Na3NbO4 (space group P63mc) by r2SCAN meta-GGA -> atomic volume 16 Å^3/atom; vs experiment: Na3NbO4 (C2/m): volume 12.16 Å³/atom (20 K, diffraction)